Simulation summary

compound & space group & system & functional & remark & net magnetization [μB per atom] & measured \\
\hline
CrGe₄ & Im-3m & - & GGA-PBEsol & - & 0.31 & - \\
Fe₅Pb & P-3m1 & - & r2SCAN+SOC & - & 2.23 & - \\
MnSi2 & P6422 & - & WC & - & 0.33 & - \\
GdScO₂ & R-3m & under an applied pressure of 12 GPa & HSE & - & 1.75 & - \\
Fe₃Co₄Ge & P4/mmm & - & rev-vdW-DF2 & - & 1.79 & - \\
CoNi8 & I4/mmm & - & HSE & - & 0.94 & - \\
B2 ZnMn & Pm-3m & in the unit cell of TaMn & GGA-PBEsol & - & 1.49 & - \\
cubic perovskite BaFeO₃ & - & under an applied pressure of 6 GPa & r²SCAN & - & 0.80 & BaFeO3 (cubic perovskite, Pm-3m) at ambient pressure: saturation moment per atom 0.7 μB (powder, in a saturating field, magnetisation) \\
CuBi₂CrO₆ & C2/m & - & PBEsol+SOC & - & 0.24 & - \\
Ti₂CuPd₅ & I4/mmm & under biaxial strain of -1.2% in the (001) plane & GGA-PBEsol & doubtful: two programs disagree under PBEsol & 0.12 & - \\
NbFe₄Au & F-43m & - & GGA-PBEsol & - & 1.04 & - \\
Mn₄Pd₄Ge & I4/mmm & - & HSE & not the ground state & 2.03 & - \\
Mg₂MnI₆ & C2/m & in the unit cell of Mg₂CaI₆ & r2SCAN+rVV10 & - & 0.56 & - \\
CaInCrF₆ & P312 & in the unit cell of CaInVF₆ & DFT-LDA & - & 0.33 & - \\
MnAgZnIn & P4mm & uniaxial [110] strain of -2.25%, laterally clamped & AM05 & - & 0.72 & - \\
KRuO₃ & P2₁/m & - & r²SCAN & - & 0.20 & - \\
RhAuAg₄ & Pmmm & - & PBEsol+SOC & - & 0.05 & - \\
Re₃FeB₄ & Pm & - & HSE & - & 0.42 & - \\
K2CuF2Br2 & C2/m & - & PBEsol+U & - & 0.14 & - \\
MnIn & P4/mmm & - & HSE & - & 2.18 & - \\
FeIr4 & I4/m & - & r²SCAN & not the ground state & 0.73 & - \\
Fe₅Ni & P4/mmm & +3% axial strain in the [001] direction & SCAN+rVV10 & not the ground state & 2.41 & - \\
In₂CrN₃ & C2/m & - & optPBE-vdW & - & 0.00 & - \\
ScNiCoIn & F-43m & in the unit cell of ScIrCoIn & DFT-LDA & - & 0.08 & - \\
α-bismuth ferrite & - & +2% biaxial strain parallel to (10-10), zero out-of-plane strain & DFT-LDA & - & 0.00 & BiFeO3 (perovskite): saturation moment per atom 0.01 μB (in a saturating field, 5 K, weak ferromagnetism of canted antiferromagnet, epitaxial film, SQUID magnetometry) \\
LaMn₂Ga₂ & I4/mmm & - & PBEsol+SOC & not the ground state & 1.30 & - \\
Na2NiO2 & P-3m1 & - & DFT-LDA & - & 0.25 & - \\
ErFe₂Si₂ & I4/mmm & - & r²SCAN & doubtful: the cell isn't fully relaxed & 1.03 & - \\
CoNi₅ & P-62m & in the unit cell of CoPd₅ & r²SCAN & - & 1.04 & - \\
SrMoF₆ & I4/m & +2% axial strain in the [110] direction & r²SCAN & - & 0.25 & - \\
MoCo₄Al₃ & P4/mmm & - & vdW-DF-cx & - & 0.38 & - \\
L12 MnNi3 & Pm-3m & +1% uniaxial strain along [110] & MVS & - & 1.40 & unstrained MnNi3 (Pm-3m): saturation moment per atom 1.015 μB (ordered, annealed 3 weeks at 470 C, extrapolated to infinite field and 0 K, specific magnetization) \\